First-principles data

Calculations on a nanosheet of alpha-Bi2Se3 (1-layer-thick film) with HSE06@PBE yield a theoretical energy band gap of 1.46 eV. When Bi2Se3 (tetradymite-type, 2 quintuple layers, R-3m) is measured, the optical gap is 0.8 eV (few layers, film, 2 layers, optical absorption).
Calculations on In6As5P (space group No. 8) with GFN1-xTB (tight binding) yield an arithmetic mean of the Voigt and Reuss shear moduli of 13.36 GPa, a polycrystalline Young's modulus (Hill) of 37.08 GPa, a Poisson's ratio (Hill) of 0.388, an empirically predicted hardness HV of 2.017 GPa, a vL (polycrystal) of 3.659 km/s and a transverse acoustic velocity vT in polycrystalline form of 1.567 km/s.
With MACE-MPA-0 (machine-learned potential), we obtain for a S_Te center (site 3 of 4) in ordered CdSe0.2Te0.8 (space group No. 8) (1-in-12 replacement) an energy of substitution of -0.20 eV.
With HSE06, we obtain for MgCd2O3(11-20) surface (space group No. 156) (7.0 Å thick) a theoretical minimum direct band gap of 2.384 eV.